First-principles data

Crystal	Symmetry	Case	experiment	Functional	Computed band gap [eV]
InPd2Pt3	Fddd, No. 70	pressure: 10 GPa	-	LDA	0.0
LaSb	P4/mmm, No. 123	-	LaSb (NaCl type, Fm-3m): band gap 0 eV (a metal, no gap)	HSE12	0.0
In2Ge2O7	P43212	on the lattice of Y2Ge2O7	unstrained In2Ge2O7 (C2/m): band gap 4.43 eV	OFR2	1.3
Pt4Sc5Sn	P4/mmm, No. 123	uniaxially strained by +2.4% along [100]	-	PBEsol	0.0
BiOF	R-3m	+4.5% shear strain between [1-100] and [0001]	unstrained BiOF (P4/nmm): band gap 3.64 eV (optical gap)	HSE06+D3	4.3
CLa2Mn2Si2	C2/m, No. 12	-	-	BEEF-vdW	0.0
Bi2Ga3N	P4/mmm, No. 123	-	-	HSE06	0.0
K2PbMo2O8	R-3m	-	-	OFR2	3.4
K3Ag3SbAs	R3m	at 4.5 GPa	-	HSE06	1.6
ZrPo	P63/mmc	+1.5% uniaxial strain along [1-100], other dimensions held	-	PBEsol+SOC	0.0
CGaV3	Cmcm, No. 63	-	-	PBEsol	0.0
AgAuO6Sr4	Cmcm, No. 63	pressure: 20 GPa	-	M08-SO	5.5
Ir2W	C2/m, No. 12	same cell size and shape as WCo2	-	HISS	0.0
Sn	C2/m, No. 12	-	Sn (α): band gap 0.0 eV (0 K, direct)	HSE06	0.3
FeSn5	I4/mcm, No. 140	-	-	HSE06	0.0
BaNiO3	P6_3mc, No. 186	-	-	PBEsol+DMFT	1.9
O4SiZn2	I-42d, No. 122	uniaxially strained by -1% along [001]	unstrained O4SiZn2 (willemite, R-3): band gap 5.4 eV	HSE06@PBE	4.7
AlGaNp	P6/mmm, No. 191	P6/mmm ordered phase, 20% dissimilar pairs	-	HISS	0.0
double perovskite NbO6Sr2Y	-	pressure: 8 GPa	NbO6Sr2Y (P21/c) at ambient pressure: band gap 3.9 eV (powder, diffuse reflectance)	HSE06	5.0
C14H4Te12	P-1	-	-	HSEsol+SOC	0.9
BaSrGeS4	P21/m	-2.4% uniaxial strain along [100]	-	HSE06	3.7
C26H20N2O4Se4	C2/c, No. 15	-	-	HSE06+D3(BJ)	1.5
Pb3SeTe2	P-3m1	-	-	LAK	1.0
cotunnite HfO2	Pnma, No. 62	-	HfO2 (phase not stated): band gap 5.9 eV	HSE06	4.9